DFT results

| Crystal | Space group | System | Method | Result | measured |
|---|---|---|---|---|---|
| Cs3TeI | Pnma | - | GGA-PBE | formation energy -1.22 eV/atom | - |
| MgMn2Rh3O8 | R-3m | - | r²SCAN | volume 11.1 Å³/atom | - |
| GdTaOs2 | Fm-3m | - | r²SCAN | formation energy -0.12 eV/atom | - |
| Rh4Pt4In2P | P4/mmm | - | r²SCAN | formation energy -0.45 eV/atom | - |
| Mg2ZnNi3O6 | C2/m | transition: Curie | r2SCAN fit to orders, mean field | mean-field Curie temperature by the fit to orders 528 K | - |
| Mg2Ni2H | P4/mmm | - | r²SCAN | volume 11.5 Å³/atom | - |
| V6O13 | Cm | - | r²SCAN | volume 12.4 Å³/atom | V6O13 (Pc): volume = 11.52 Å³/atom (95 K, diffraction) |
| URu3C | Pm-3m | - | r2SCAN+rVV10 | largest atomic moment 1.72 μB; magnetisation 0.19 T; size of the spin polarisation at Fermi level 40 %; lead of parallel spins over the best other order 96.4 meV per magnetic atom | - |
| AgI | P3121 | - | r2SCAN+rVV10 | magnetic moment 0.00 μB/atom | - |
| UTa4Si3 | I4/mcm | - | GGA-PBE | density 12.45 g/cm³; energy above competing phases 360 meV/atom; cohesive energy 6.76 eV/atom; states at Fermi level 0.97 per eV per atom | - |
| Hf2MnIr | Cmcm | element: H | r²SCAN | mean binding energy of the H that fills it 0.29 eV | - |
| GaAlTe2 | Pna21 | - | r²SCAN | formation energy -0.31 eV/atom | - |
| Na2PdTe | Cmcm | - | r²SCAN | formation energy -0.75 eV/atom | - |
| CrNiRh | Cmcm | - | r²SCAN | volume 12.5 Å³/atom | - |
| UO3 | P212121 | - | r²SCAN | bulk modulus 88 GPa | - |
| RbKS | P-43m | - | r²SCAN | density 2.38 g/cm³; energy above competing phases 13 meV/atom; cohesive energy 2.75 eV/atom | - |
| CsCrBr3 | C2/c | - | r2SCAN+U | magnetic moment 0.00 μB/atom | - |
| NaRuGe | I-42m | - | r²SCAN | magnetic moment 0.00 μB/atom | - |
| CuPt-ordered Ga2SbAs | R3m | - | GGA-PBE | volume 26.9 Å³/atom | - |
| La2MgCoO6 | R-3 | - | r2SCAN+U | formation energy -2.88 eV/atom | - |
| ScMn2Ga3 | P4/mmm | - | r²SCAN | volume 15.6 Å³/atom | - |
| Li7N2Br | R3m | - | r2SCAN+rVV10 | formation energy -0.67 eV/atom | - |
| Mg(ClO4)2 | I-4m2 | compare: mixture | RPBE | band gap in RPBE 4.40 eV | - |
| Pt2RhSi | C2/m | - | r²SCAN | shear modulus 70 GPa; Young's modulus 191 GPa | - |